Computed values

According to DFT-PBEsol, NbMoCN [P3m1] has a ⟨ρλ⟩ (orientational average) of 29.59 10⁻¹⁶ Ω m², an in-plane ρ0 × λ (⊥ c) of 26.72 10⁻¹⁶ Ω m², a c-axis resistivity–mean free path product of 37.70 10⁻¹⁶ Ω m², a polycrystalline Poisson's ratio ν (Hill average) of 0.230, a longitudinal sound velocity vl (polycrystalline) of 8.758 km s⁻¹ and a transverse sound velocity vt of the polycrystalline aggregate of 5.189 km s⁻¹.
According to DFT-PBEsol, cubic potassium antimonide (remark: doubtful) has a V/N of 36.2 Å³/atom. In experiments on K3Sb (Fm-3m), the volume is 38.29 Å³/atom (diffraction).